Calculated properties

Hf4SeS3Te4, isolated sheet by HSE06 -> calculated band gap 0.28 eV
diamond (carbon), (110) surface plane, 6.3 Å film, hydrogen-capped by r2SCAN+rVV10 -> electron affinity 0.74 eV
In2TeSe (space group P1) by PBE+D3(BJ) -> lattice constant a 4.299 Å, lattice constant b 6.424 Å, lattice constant c 17.52 Å
trigonal In3GaTe2Se2 (space group #156) by r2SCAN+D3(BJ) -> lattice constant a 4.111 Å, lattice constant c 17.13 Å
monoclinic zirconium dioxide, (001) surface plane, 7.8 Å film by PBEsol -> electron affinity 3.31 eV [experimental value: ZrO2 (phase not stated): electron affinity = 2.07 eV]
fluorite-type Al2Cu, (111) surface plane, 6.6 Å film by WC -> density of states within about 0.2 eV of the Fermi level 0.550 states/eV per atom
Ge2SiN4 (space group Cc), neutral Ge vacancy (site 1 of 2), 28-atom cell, from the pure elements by PBEsol (remark: doubtful: it includes the strain energy of another functional's geometry) -> formation energy 8.52 eV
SnSiGeO6 (space group P1) by PBEsol -> mean electronic relative permittivity 3.082, long-wavelength refractive index (mean over directions) 1.756
monoclinic Sc5InN6 (space group #10), neutral N vacancy (site 3 of 4), 24-atom cell, from the pure elements by r2SCAN -> formation energy 4.41 eV
BaCP2 (space group R-3m), (10-10) surface, 9.0 Å film by HSE06@PBE -> ionization potential 4.77 eV
zinc-blende GaP (space group F-43m), (110) surface, 3.8 Å film by revPBE -> ionization potential 5.42 eV [experimental value: ionisation energy = 5.98 eV (single crystal, (110) face, 1x1 surface)]
GaAl4Sb5 (space group Imm2), (100) surface, 4.4 Å film by r2SCAN (remark: doubtful: it includes the strain energy of another functional's geometry) -> surface energy 0.53 J/m²
monoclinic BiSb3Te6 (space group #6), isolated sheet, 1 layer by PET-MAD-S 1.6+D3(BJ) (machine-learned potential) -> cleavage energy 0.35 J/m²
trigonal B2AlAsSb2 (space group #156), (11-20) surface plane, 7.6 Å film by r2SCAN (remark: doubtful: it includes the strain energy of another functional's geometry) -> surface energy 0.96 J/m²
monoclinic TaNbAs2P2 (space group #8) by LDA (remark: doubtful: it includes the strain energy of another functional's geometry) -> formation energy -0.66 eV per atom
orthorhombic Mo3Fe3Ge2 (space group #47) by PBEsol -> density of states within about 0.4 eV of the Fermi level 0.910 states/eV per atom, spin polarisation near the Fermi level -24.74 %, largest spin moment on one atom 2.282 μB
Hg-1223 (HgBa2Ca2Cu3O8), neutral Cu vacancy (site 2 of 2), 32-atom cell, from the pure elements by PBE (remark: doubtful) -> formation energy 1.60 eV
orthorhombic Al4B4P5N3 (space group #44) by r2SCAN (remark: doubtful: it includes the strain energy of another functional's geometry) -> formation energy -0.33 eV per atom
tetragonal LiAuO (space group #139), (100) surface plane, 13.8 Å film by PBE -> mean distance to the nearest neighbour 1.989 Å, distance between the film's outermost nuclei 12.82 Å, shortest distance between two atoms 1.844 Å
beta-TaNO (space group #14) by SCAN -> calculated smallest direct gap 2.488 eV [experimental value: smallest direct gap = 2.67 eV (powder, optical)]
V5B2Si (space group I4/mcm), C substituting for B, 25% C by LDA -> density of states within about 0.4 eV of the Fermi level 0.410 states/eV per atom
orthorhombic ScGe (scandium monogermanide) (space group #63), (010) surface plane, 5.1 Å film by PBE -> mean distance to the nearest neighbour 2.769 Å, distance between the film's outermost nuclei 2.496 Å, shortest distance between two atoms 2.769 Å
B20 cobalt monosilicide (space group #198), Fe at the Co position, 12.5% Fe by PBEsol -> net spin moment of the cell 0.901 μB, largest spin moment on one atom 0.363 μB
WC-type molybdenum phosphide, (11-20) surface plane, 8.0 Å film by PBEsol -> density of states within about 0.2 eV of the Fermi level 0.911 states/eV per atom